DFT (r2SCAN) gives Eu2O2Se in P-3m1 (-2% uniaxial strain along [11-20]) a volume of 18.5 Å³ per atom.
DFT (LDA) gives K2SrTa2O7 in I4/mmm (at 12 GPa) a volume of 12.7 Å³ per atom. In the lab, K2SrTa2O7 (I4/mmm) at ambient pressure shows a volume of 14.42 Å³/atom (diffraction).